First-principles data

compound, symmetry, system, observed, theory, remark, result
CsSr2AsI2, P-6m2, -, -, PET-OMAD-S (machine-learned potential), -, Hill shear modulus 11.42 GPa; isotropic Young's modulus in the Voigt–Reuss–Hill (VRH) scheme 28.99 GPa; elastic constant C11 32.57 GPa; elastic constant C12 17.17 GPa; elastic constant C13 12.17 GPa; elastic constant C33 40.79 GPa
α-cristobalite germanium dioxide, -, -, "GeO2 (phase not stated): formation enthalpy = -554.8 kJ/mol, or -1.917 eV/atom (298 K)", LDA, -, formation energy per atom -1.9 eV/atom
TiSi₂O₆, No. 5, P = 10 GPa, -, SevenNet-0 (machine-learned potential), -, cell volume per atom 12 Å³/atom
matlockite-type BaFCl, No. 129, P = 4.5 GPa, -, r²SCAN+D4, -, calculated minimum vertical band gap 5.800 eV
C, Fd-3m, at 12 GPa, C (Fd-3m) at ambient pressure: volume = 5.67 Å³/atom (diffraction), Tersoff (force field), -, cell volume per atom 6 Å³/atom
Al₃Ga₅As₄Sb₄, No. 8, -, -, SevenNet-l3i5 (machine-learned potential), without LO-TO splitting, maximum zone-center phonon frequency (no LO-TO splitting) 313 cm⁻¹
Ga₃MnY, No. 123, -, -, PBE, -, net magnetization 0.2 μB/atom
CoFe, P-6m2, -0.5% biaxial strain in the (0001) plane, unstrained CoFe (phase not stated): density = 8031 kg/m³, PBE, -, lattice constant a 2.487 Å; cell parameter along the c axis 4.218 Å; mass per unit volume 8.438 g/cm^3; mean nearest-neighbour (NN) spacing 2.487 Å; minimum first-shell distance around Fe 2.487 Å; longest Fe–X distance (X = first-shell neighbor) 2.551 Å
Al₄TeSe₂S, No. 156, -, -, PBE+D3(BJ), -, conduction-band effective mass 0.56 mₑ
wurtzite GaN, P63mc, +0.5% biaxial strain in the (0001) plane, "unstrained GaN (hexagonal, P63mc): a = 3.189, c = 5.186 Å; unstrained GaN (wurtzite, P63mc): density = 6.15 g/cm³", PBEsol, -, lattice constant a 3.197 Å; cell parameter along the c axis 5.171 Å; mass per unit volume 6.074 g/cm^3; mean nearest-neighbour (NN) spacing 1.951 Å; minimum first-shell distance around Ga 1.951 Å; longest Ga–X distance (X = first-shell neighbor) 1.954 Å
InPt₅Si, No. 123, -, -, PET-OMat-S (machine-learned potential), without LO-TO splitting, maximum zone-center phonon frequency (no LO-TO splitting) 355 cm⁻¹
ordered GaTe₀.₅Se₀.₅, No. 160, (0001)-plane biaxial strain: -2.4%, -, PET-OMAD-S+D3(BJ) (machine-learned potential), without LO-TO splitting, maximum zone-center phonon frequency (no LO-TO splitting) 302 cm⁻¹
ordered Si₀.₅Ge₀.₂₅Sn₀.₂₅, No. 156, (0001)-plane biaxial strain: -1.5%, -, r2SCAN, -, strain-induced change in total energy 6.123 meV atom⁻¹; mean in-plane stress (negative in compression) -2.690 GPa
C₃Si₂, No. 160, (0001)-plane biaxial strain: +0.5%, -, PBEsol, doubtful: the gap is so narrow that the bands may be inverted, harmonic average of the effective mass of holes over crystal directions 0.632 mₑ
antifluorite rubidium selenide, No. 225, -, -, GW (G0W0 from PBE), -, calculated minimum vertical band gap 3.618 eV
perovskite GaYO₃, -, -, -, r2SCAN, -, lattice constant a 5.544 Å; lattice parameter b 7.558 Å; cell parameter along the c axis 5.263 Å; mass per unit volume 6.225 g/cm^3; mean nearest-neighbour (NN) spacing 2.035 Å; shortest distance between gallium and a neighbouring atom 1.981 Å